Q: What does PBE+D3(BJ) give for ordered Sb2S1.5Se1.5 (Pm) (+2.4% biaxial strain parallel to (001), zero out-of-plane strain)?
A: The mean distance to the nearest neighbour is 2.604 Å, the shortest distance from Sb to its first shell of neighbours is 2.486 Å and the longest distance from Sb to its first shell of neighbours is 3.397 Å.

Q: What does r2SCAN give for SrCaRu2O6 (Imm2) (+1.5% uniaxial strain along [100])?
A: The lattice constant a is 5.579 Å, the lattice constant b is 7.727 Å, the lattice constant c is 5.536 Å, the density is 5.925 g/cm³, the mean distance to the nearest neighbour is 2.065 Å and the shortest distance from Ru to its first shell of neighbours is 1.971 Å.

Q: What does GFN1-xTB (tight binding) give for ordered MoS1.75Se0.25 (P3m1) (-1% equibiaxial strain in (0001)) (remark: doubtful: it relaxed to a cell whose proportions differ from the given one's by over 8%)?
A: The mean electron mass is 0.83 m_e.

Q: What does Vashishta (force field) give for 14H-SiC (P3m1) (-1.5% biaxial strain in the (10-10) plane)?
A: The volume is 10.1 Å³/atom.
Experimentally, unstrained SiC (P3m1) has a volume of 10.35 Å³/atom (diffraction).

Q: What does PBEsol give for HoN (Fm-3m)?
A: The net moment is 2.00 μB/atom.
When it is measured, the saturation moment per atom is 4.6 μB (0 K).

Task: estimate the B3LYP result for Ag2Cu2OS (Cmm2).
Answer: calculated band gap 2.28 eV

Task: estimate the PET-OMAD-S (machine-learned potential) result for ordered CdSe0.25Te0.75 (P-4m2).
Answer: volume 32.6 Å³/atom

Task: estimate the TPSS result for NbSi7C8 (Cm).
Answer: density of states within about 0.4 eV of the Fermi level 0.181 states/eV per atom

Q: What does PBE+D3+SOC give for 4H-CdI2?
A: The volume is 36.3 Å³/atom.
In experiments on CdI2 (P3m1), the volume is 35.47 Å³/atom (diffraction).

Task: estimate the PBE+U result for Na2VSiO5 (P4/nmm).
Answer: lattice constant a 6.493 Å and lattice constant c 5.196 Å

Q: What does MEAM (force field) give for hcp Co (P63/mmc) (+2% biaxial strain in the (0001) plane)?
A: The volume is 11.3 Å³/atom.
In experiments on unstrained Co (P63/mmc), the volume is 11.07 Å³/atom (diffraction).

Q: What does PBE give for rock-salt TaC (Fm-3m)?
A: The volume is 11.3 Å³/atom.
In the lab, it shows a volume of 11.04 Å³/atom (diffraction).

Task: estimate the PBEsol result for In4BP3As2 (R3m).
Answer: calculated band gap 0.00 eV

Q: What does rVV10 give for Fe2Co3MnNi2 (Pmmm)?
A: The density of states within about 0.2 eV of the Fermi level is 1.085 states/eV per atom, the spin polarisation near the Fermi level is -3.10 % and the largest spin moment on one atom is 2.768 μB.

Q: What does HSE03 give for Ag2PbO2 (C2/c)?
A: The calculated smallest direct gap is 2.296 eV.

Task: estimate the r2SCAN result for CaSnMoO6 (P312).
Answer: calculated band gap 2.38 eV

Q: What does PBEsol give for Cu2CdTiTe4 (I-42m)?
A: The volume is 28.7 Å³/atom.

Q: What does PBEsol give for In3AlP3As (Aem2) (uniaxial [010] strain of +1%)?
A: The volume is 24.7 Å³/atom.

Task: estimate the PBEsol result for BCT-ZnO (uniaxial [100] strain of -1.5%) (remark: without LO-TO splitting).
Answer: top optical phonon 573 cm-1
Experiment gives unstrained ZnO (P63mc) a highest zone-centre phonon of 551.7 cm⁻¹ (single crystal, 10 K, inelastic neutron scattering).

Q: What does PBE+SOC give for TlBi2 (P6/mmm)?
A: The density of states within about 0.2 eV of the Fermi level is 0.493 states/eV per atom.

Q: What does PBE+U give for Sr5V2Mn3O15 (P1)?
A: The largest spin moment on one atom is 2.990 μB.

Task: estimate the PET-OMat-S (machine-learned potential) result for PbSi5C3Ge3 (Pm).
Answer: shear modulus (Hill average) 38.67 GPa and Young's modulus (Hill average) 98.40 GPa

Q: What does PBE give for B20 NiSi (+0.8% equibiaxial strain in (001))?
A: The density of states within about 0.2 eV of the Fermi level is 0.342 states/eV per atom, the energy relative to the unstrained cell is 0.885 meV/atom and the mean in-plane stress, positive in tension is 1.295 GPa.

Task: estimate the PBEsol result for Sr2ZrSnO6 (Fm-3m) (on the lattice of Ba2ZrSnO6).
Answer: shear modulus (Hill average) 83.36 GPa, Young's modulus (Hill average) 207.5 GPa, elastic constant C11 267.2 GPa, elastic constant C12 69.31 GPa and elastic constant C44 74.34 GPa